Simulation summary

LiBiO3 (No. 167) by PBE (remark: doubtful) => mh* (harmonic average over directions) 3.099 m0
In2TiMoO6 (No. 123) by PBE => second-order elastic constant C44 63.62 GPa
InGaPSb (No. 156), +2.4% biaxial strain in the (0001) plane, other dimensions held by PBE+D3(BJ) => strain-induced change in total energy 12.28 meV per atom, average in-plane stress (tensile positive) 3.081 GPa
zinc-blende InP (F-43m) by PBE => GH 31.75 GPa, modulus of elasticity (Hill average) 80.81 GPa, second-order elastic constant C11 87.10 GPa, second-order elastic constant C12 45.33 GPa, second-order elastic constant C44 42.04 GPa; vs measured: shear modulus = 34 GPa, Young's modulus = 86 GPa, C11 = 101.1 GPa, C12 = 57.6 GPa (single crystal, 298 K), C44 = 46 GPa
zinc-blende InSb (No. 216), +2% uniaxial strain along [001], other dimensions held by optB88-vdW (remark: without LO-TO splitting) => highest-frequency Γ mode without LO–TO splitting 167 cm-1; vs measured: unstrained InSb (zincblende, F-43m): highest zone-centre phonon = 179.6 cm⁻¹ (300 K, polarized micro-Raman)
LaScTa2O8 (No. 8), +1% uniaxial strain along [100] by PBEsol => lattice parameter a 15.11 angstrom, lattice parameter b 3.888 angstrom, c-axis lattice parameter 5.476 angstrom, density 6.971 g/cm3, average distance from each atom to its closest neighbor 1.982 angstrom, shortest Ta–neighbor distance in the first coordination shell 1.836 angstrom
pyrite-type CdS2 by WC => volume 20.6 Å^3/atom
rock-salt LiI by revPBE+D3(BJ) => volume 24.8 Å^3/atom; vs measured: volume = 27.00 Å³/atom (diffraction)
MgZn3P2S (No. 123) by PBE => calculated band-gap energy 0.00 eV
Li2In3Sn2Pb (Pmmm), +1.5% biaxial strain in the (001) plane by TPSS => calculated band-gap energy 0.00 eV
LaNi3 (No. 166), -0.5% biaxial strain in the (0001) plane by PBEsol => volume 14.5 Å^3/atom; vs measured: unstrained LaNi3 (R-3m): volume = 15.56 Å³/atom (diffraction)
RuNi2Al (Fm-3m) by PBEsol => N(E) within ~0.2 eV of EF 1.389 states/eV per atom, ⟨vF⟩ 1.486 10⁵ m/s, spin polarisation in the vicinity of the Fermi level -49.86 %, largest local spin magnetic moment μ_spin 0.535 Bohr magnetons
PdRuFe4 (No. 67), +1.2% biaxial strain in the (001) plane by PBE => N(E) within ~0.4 eV of EF 0.984 states/eV per atom, spin polarisation in the vicinity of the Fermi level -16.02 %, largest local spin magnetic moment μ_spin 2.764 Bohr magnetons, average in-plane stress (tensile positive) 3.800 GPa
Cd3ZnSSe3 (No. 8), +3% biaxial strain in the (001) plane, other dimensions held by PBEsol => average electron effective mass 0.06 m0
TiTaRuCu (No. 216), at 2 GPa by PBE => lattice parameter a 6.223 angstrom, density 10.84 g/cm3, average distance from each atom to its closest neighbor 2.695 angstrom, shortest Cu–neighbor distance in the first coordination shell 2.695 angstrom, longest Cu–neighbour distance in the first coordination sphere 2.695 angstrom, volume change -1.012 %
ordered CdSe0.2Te0.8 (No. 160) by Stillinger-Weber (force field) => second-order elastic constant C44 19.68 GPa, Poisson's ratio from the Hill-averaged bulk and shear moduli 0.292, aggregate compressional wave velocity VP 3.539 km/s, polycrystalline transverse sound velocity 1.917 km/s, Debye temperature ΘD from the average sound velocity 199.3 K
AgNO2 (No. 44) by LDA (remark: without LO-TO splitting) => highest-frequency Γ mode without LO–TO splitting 1305 cm-1
HfZr2TiSe8 (No. 10), +1% biaxial strain in the (100) plane by r2SCAN+D3(BJ) => lattice parameter a 6.106 angstrom, lattice parameter b 3.759 angstrom, c-axis lattice parameter 13.01 angstrom, density 5.788 g/cm3, average distance from each atom to its closest neighbor 2.633 angstrom, shortest Zr–neighbor distance in the first coordination shell 2.670 angstrom
PbSiP2 (No. 156) by RPBE+D3 => volume 26.6 Å^3/atom
In4AlP2Sb3 (No. 44), -0.5% biaxial strain in the (001) plane by LDA => volume 29.0 Å^3/atom
VO (No. 166), +1% uniaxial strain along [0001], other dimensions held by PBE+U => net spin moment 0.00 μ_B/atom
ZrV4N5 (No. 166) by AM05 => N(E) within ~0.2 eV of EF 0.685 states/eV per atom
fcc Pd by PBEsol => K0 206 GPa; vs measured: bulk modulus = 189 GPa (isothermal)
TaReS3Te (No. 156) by PBE+D3(BJ) => N(E) within ~0.2 eV of EF 0.618 states/eV per atom
Tl5Cl4I (P4/mmm) by LDA (remark: doubtful: it includes the strain energy of another functional's geometry) => ΔEf -0.86 eV/atom
CrFeCo2N4 (No. 8) by MACE-MPA-0 (machine-learned potential) => lowest Γ-point phonon frequency excluding acoustic modes (imaginary reported as negative) 53.99 cm-1
BaMgHfTiO6 (No. 216) by PBE => volume 13.3 Å^3/atom
KLaTiO4 (I4mm) by PBEsol => mh* (harmonic average over directions) 2.032 m0
TaNbAl6 (Cmmm) by WC (remark: without LO-TO splitting) => highest-frequency Γ mode without LO–TO splitting 402 cm-1
PbZnTe2, 2D form, -0.5% biaxial strain in its plane by PBE (remark: doubtful) => VBM depth below vacuum 5.46 eV
GaBP2 (P-4m2), -2% biaxial strain in the (001) plane by B3LYP => calculated band-gap energy 1.35 eV
Ba4BiAsSb2O12 (No. 139), +2% uniaxial strain along [001], other dimensions held by PBEsol => N(E) within ~0.4 eV of EF 0.072 states/eV per atom, strain-induced change in total energy 3.392 meV per atom, uniaxial stress (+ tensile, − compressive) 3.846 GPa